1. Mg₂La₃Ag (P4/mmm): v2-sregTM average DOS within approximately ±0.4 eV of the Fermi level 1.070 states/eV per atom
2. ilmenite-type CuVO₃ (R3̄), cadmium on the vanadium site (Cd_V), 1 out of 8: DD-PBE0 calculated largest energy gap near the Fermi level 0.362 eV, calculated gap between the highest occupied and lowest unoccupied levels 0.193 eV, total magnetization of the cell 3 Bohr magnetons, maximum local spin moment 0.439 Bohr magnetons
3. Pd2B (Pnnm), (010) surface, 7.6 Å film: DFT-r2SCAN γ_surf 1.7 J m-2
4. RuPt(110) (P4/nmm), d_slab = 7.6 Å: MACE-MPA-0 (machine-learned potential) γ_surf 2.5 J m-2
5. TiRhPdCu (Pmmm), neutral titanium vacancy (VTi), vs. pure elements, 32 atoms/cell: DFT-PBEsol formation energy 3.3 eV
6. Y₂Pt₆Al(001) (C2/m), d_slab = 18.0 Å: DFT-PBEsol work function φ 4.8 eV
7. Na3B20 (P2/m): DFT (LDA) average DOS within approximately ±0.4 eV of the Fermi level 0.092 states/eV per atom
8. TiTa₃NbC₅ (Cm), neutral carbon vacancy (VC) (next to 1 Nb and 5 Ta), vs. pure elements, 30 atoms/cell: DFT-r2SCAN formation energy 0.7 eV
9. SrGaNbO₅ (C2/c): DFT-HSE06 median optical transition energy 10.11 eV
10. ScZrN₂(112̄0) (R3̄m), d_slab = 4.8 Å: HSE12s calculated energy gap 0.0 eV
11. ZrSnPt2S8 (P3m1), neutral S vacancy (site 5 of 8), 36-atom cell: r2SCAN0 calculated largest energy gap near the Fermi level 1.354 eV, calculated gap between the highest occupied and lowest unoccupied levels 1.354 eV
12. HfTaSnS₆ (P3m1), neutral sulfur vacancy (VS) (site 1 of 6), supercell size: 36 atoms: vdW-DF-cx average DOS within approximately ±0.4 eV of the Fermi level 0.360 states/eV per atom
13. tetragonal Pt₃Al (P4/mbm): r2SCAN+rVV10 average DOS within approximately ±0.4 eV of the Fermi level 0.509 states/eV per atom
14. Au₂Ag₃(100) (Fdd2), d_slab = 9.7 Å: DFT-HSE06 calculated energy gap 0.0 eV
15. La₂Ni₂GeSi (P4mm), copper on the silicon site (CuSi), 1 out of 4: DFT-HSE06 average DOS within approximately ±0.4 eV of the Fermi level 0.525 states/eV per atom
16. ScTeI (Pmmn), freestanding sheet, 3-layer-thick film: PET-MAD-S 1.6+D3(BJ) (machine-learned potential) cleaving energy 0.2 J m-2
17. Ti₂FePtSb₂ (Fdd2), silicon on the antimony site (SiSb), 1 out of 8: DFT-PBEsol substitution energy E_sub 0.2 eV
18. La₃BiSe₂ (P3̄m1): SevenNet-l3i5 (machine-learned potential) B0 61 GPa
19. Au₇Ag₂In₂(110) (C2/m), d_slab = 12.4 Å: BLYP (remark: doubtful: it includes the strain energy of another functional's geometry) γ_surf 0.5 J m-2
20. NaBa2RuO6 (Fm-3m): SevenNet-l3i5 (machine-learned potential) Voigt–Reuss–Hill shear modulus 35.63 GPa, Young's modulus E in the Hill approximation 93.52 GPa, elastic modulus C11 129.9 GPa, elastic modulus C12 59.68 GPa, elastic modulus C44 35.97 GPa, Voigt-Reuss-Hill Poisson ratio ν_VRH 0.312
21. WMoRu5Co (Amm2), neutral W-on-Mo antisite, 32-atom cell: DFT-r2SCAN average DOS within approximately ±0.4 eV of the Fermi level 0.870 states/eV per atom
22. FeB-type HfSi (Pnma), (001) surface, 7.8 Å film: SevenNet-l3i5 (machine-learned potential) γ_surf 2.1 J m-2
23. CdZnSSe (R3m): DFT-HSE06 calculated largest energy gap near the Fermi level 1.530 eV, calculated gap between the highest occupied and lowest unoccupied levels 1.530 eV; vs measured: Cd0.5Zn0.5S0.5Se0.5 (wurtzite, P63mc): band gap = 2.43 eV (film, 300 K, optical transmission)
24. Th2S2SeH2 (R-3m), sheet, 3 layers: HSE06+D3(BJ) (remark: doubtful: the result may have an error that comes from the set-up or the analysis) electron band mass 0.60 mₑ